{"compound": "InGaAl2O6", "space_group": "R3m, #160", "system": "Si(In) defect, 1-in-4 replacement", "method": "DFT-r2SCAN", "lattice parameter along the a axis [angstrom]": 3.131, "c lattice constant [angstrom]": 35.63, "average distance from the impurity site to the 6 nearest atoms [angstrom]": 1.839, "volume change per atom [%]": -2.070}
{"compound": "CuGaSn2O6", "space_group": "R3, #146", "system": "Hg(Ga) defect, 1-in-4 replacement", "method": "DFT-r2SCAN", "lattice parameter along the a axis [angstrom]": 5.374, "c lattice constant [angstrom]": 13.94, "average distance from the impurity site to the 6 nearest atoms [angstrom]": 2.377, "volume change per atom [%]": 2.353}
{"compound": "Ti6In2N", "space_group": "P4/mmm", "method": "DFT-r2SCAN", "lattice parameter along the a axis [angstrom]": 4.167, "c lattice constant [angstrom]": 8.339}
{"compound": "lautite (CuAsS)", "space_group": "Pnma, #62", "system": "P(As) defect, 1-in-16 replacement", "method": "DFT-r2SCAN", "lattice parameter along the a axis [angstrom]": 11.32, "b-axis length [angstrom]": 3.759, "c lattice constant [angstrom]": 5.399, "average distance from the impurity site to the 4 nearest atoms [angstrom]": 2.298, "volume change per atom [%]": -0.631}
{"compound": "In6TeS2Se3", "space_group": "Cm, #8", "method": "r2SCAN+D3(BJ)", "lattice parameter along the a axis [angstrom]": 17.12, "b-axis length [angstrom]": 4.029, "c lattice constant [angstrom]": 12.73}
{"compound": "AgCu2MnSe4", "space_group": "I-42m", "method": "DFT-PBEsol", "lattice parameter along the a axis [angstrom]": 5.619, "c lattice constant [angstrom]": 10.67}
{"compound": "CoPt2Cu", "system": "(110)-oriented film, slab thickness of about 8 Å", "method": "DFT-PBEsol", "lattice parameter along the a axis [angstrom]": 3.820, "b-axis length [angstrom]": 7.187, "average nearest-neighbor distance [angstrom]": 2.546, "thickness d from the bottommost to the topmost atom [angstrom]": 5.708}
{"compound": "1T-TaS2", "space_group": "P-3m1", "system": "O substituting for S, 12.5% O", "method": "r2SCAN+D3(BJ)", "lattice parameter along the a axis [angstrom]": 3.314, "c lattice constant [angstrom]": 5.956, "average distance from the impurity site to the 3 nearest atoms [angstrom]": 2.075, "volume change per atom [%]": -2.274}
{"compound": "TaRh", "space_group": "P4/nmm", "system": "Mo substituting for Ta, 1 in 16", "method": "DFT-r2SCAN", "lattice parameter along the a axis [angstrom]": 3.256, "c lattice constant [angstrom]": 6.017, "average distance from the impurity site to the 14 nearest atoms [angstrom]": 2.934, "volume change per atom [%]": -0.418}
{"compound": "La3AuAl3Si2", "space_group": "P-62m, #189", "method": "DFT-r2SCAN", "lattice parameter along the a axis [angstrom]": 7.295, "c lattice constant [angstrom]": 4.438, "density ρ [g/cm³]": 6.095, "average nearest-neighbor distance [angstrom]": 2.892, "shortest interatomic distance [angstrom]": 2.779}
{"compound": "Mo2RuSe4", "space_group": "P-1, #2", "system": "W(Mo) defect (site 1 of 2), 1-in-8 replacement", "method": "DFT-r2SCAN", "lattice parameter along the a axis [angstrom]": 6.707, "b-axis length [angstrom]": 6.705, "c lattice constant [angstrom]": 6.818, "average distance from the impurity site to the 9 nearest atoms [angstrom]": 2.616, "volume change per atom [%]": -0.027}
{"compound": "RbPS3", "space_group": "Immm, #71", "experiment": "a = 6.953 Å (single crystal, 223 K, single-crystal X-ray diffraction, on the paper's own axes)", "method": "DFT-r2SCAN", "lattice parameter along the a axis [angstrom]": 7.028, "b-axis length [angstrom]": 8.631, "c lattice constant [angstrom]": 9.340}